{"compound": "tetragonal Pb2Ag2SeTeF2", "space_group": "P4mm", "method": "AM05", "C33 [GPa]": 67.84, "C44 [GPa]": 29.90, "polycrystalline Poisson's ratio ν (Hill average)": 0.336, "polycrystalline longitudinal elastic wave velocity v_l [km s⁻¹]": 3.345, "aggregate shear-wave velocity V_S [km s⁻¹]": 1.663, "elastic-constant Debye temperature T_D [K]": 201.8}
{"compound": "tetragonal MgRu2Ge2", "space_group": "I4/mmm", "method": "N12", "C33 [GPa]": 208.6, "C44 [GPa]": 20.07, "polycrystalline Poisson's ratio ν (Hill average)": 0.393, "polycrystalline longitudinal elastic wave velocity v_l [km s⁻¹]": 5.030, "aggregate shear-wave velocity V_S [km s⁻¹]": 2.115, "elastic-constant Debye temperature T_D [K]": 279.0}
{"compound": "tetragonal ordered WGe0.25Si1.75", "space_group": "P4mm", "method": "DFT (PBEsol)", "C33 [GPa]": 533.0, "C44 [GPa]": 204.4, "polycrystalline Poisson's ratio ν (Hill average)": 0.169, "polycrystalline longitudinal elastic wave velocity v_l [km s⁻¹]": 6.869, "aggregate shear-wave velocity V_S [km s⁻¹]": 4.336, "elastic-constant Debye temperature T_D [K]": 595.8}
{"compound": "tetragonal BaIr2As2", "space_group": "I4/mmm", "experimental value": "Debye temperature 202 K (polycrystal, calorimetric, T³ term of the heat capacity)", "method": "DFT (PBEsol)", "C33 [GPa]": 108.3, "C44 [GPa]": 28.59, "polycrystalline Poisson's ratio ν (Hill average)": 0.295, "polycrystalline longitudinal elastic wave velocity v_l [km s⁻¹]": 3.826, "aggregate shear-wave velocity V_S [km s⁻¹]": 2.062, "elastic-constant Debye temperature T_D [K]": 249.1}
{"compound": "tetragonal La4Cu2O", "space_group": "I4/mmm", "method": "hybrid DFT (HSE06)", "C33 [GPa]": 89.42, "C44 [GPa]": 18.12, "polycrystalline Poisson's ratio ν (Hill average)": 0.333, "polycrystalline longitudinal elastic wave velocity v_l [km s⁻¹]": 3.756, "aggregate shear-wave velocity V_S [km s⁻¹]": 1.881, "elastic-constant Debye temperature T_D [K]": 212.5}
{"compound": "tetragonal CaLa2SnO", "space_group": "P4/mmm", "method": "DFT (PBEsol)", "C33 [GPa]": 104.4, "C44 [GPa]": 46.54, "orientationally averaged unscreened plasma frequency [eV]": 3.849, "bare in-plane plasma frequency ω_p,ab [eV]": 3.835, "unscreened plasma frequency along c [eV]": 3.877, "directionally averaged resistivity–mean free path product [10⁻¹⁶ Ω m²]": 14.02}
{"compound": "tetragonal CuIn5S4Se4", "space_group": "P-42m", "method": "DFT (PBEsol)", "C33 [GPa]": 45.70, "C44 [GPa]": 23.90, "polycrystalline Poisson's ratio ν (Hill average)": 0.271, "polycrystalline longitudinal elastic wave velocity v_l [km s⁻¹]": 3.335, "aggregate shear-wave velocity V_S [km s⁻¹]": 1.868, "elastic-constant Debye temperature T_D [K]": 209.8}
{"compound": "hexagonal Sc3CoAl3Si2", "space_group": "P-62m", "method": "DFT (PBEsol)", "C33 [GPa]": 207.6, "C44 [GPa]": 113.8, "max. Γ phonon freq. (computed cell) [cm-1]": 389.5, "polycrystalline Poisson's ratio ν (Hill average)": 0.192, "polycrystalline longitudinal elastic wave velocity v_l [km s⁻¹]": 7.865, "aggregate shear-wave velocity V_S [km s⁻¹]": 4.857}
{"compound": "rhombohedral TiMoS4", "space_group": "R3m", "method": "GFN1-xTB (tight binding)", "remark": "doubtful: it relaxed to a cell whose proportions differ from the given one's by over 8%", "C33 [GPa]": 75.57, "C44 [GPa]": 5.20, "polycrystalline Poisson's ratio ν (Hill average)": 0.333}
{"compound": "Ca2La4Sn2ON", "space_group": "I4/mmm", "method": "hybrid DFT (HSE06)", "C33 [GPa]": 107.6, "C44 [GPa]": 50.72, "polycrystalline Poisson's ratio ν (Hill average)": 0.243, "polycrystalline longitudinal elastic wave velocity v_l [km s⁻¹]": 4.621, "aggregate shear-wave velocity V_S [km s⁻¹]": 2.694, "elastic-constant Debye temperature T_D [K]": 303.5}
{"compound": "tetragonal CaHfSb", "space_group": "P4/nmm", "method": "hybrid DFT (HSE06)", "C33 [GPa]": 115.8, "C44 [GPa]": 38.60, "polycrystalline Poisson's ratio ν (Hill average)": 0.240, "polycrystalline longitudinal elastic wave velocity v_l [km s⁻¹]": 4.118, "aggregate shear-wave velocity V_S [km s⁻¹]": 2.408, "elastic-constant Debye temperature T_D [K]": 267.5}
{"compound": "CaTi2Ir2", "space_group": "I4/mmm", "method": "DFT (PBEsol)", "C33 [GPa]": 220.3, "C44 [GPa]": 37.66, "polycrystalline Poisson's ratio ν (Hill average)": 0.380, "polycrystalline longitudinal elastic wave velocity v_l [km s⁻¹]": 4.526, "aggregate shear-wave velocity V_S [km s⁻¹]": 1.992, "elastic-constant Debye temperature T_D [K]": 250.9}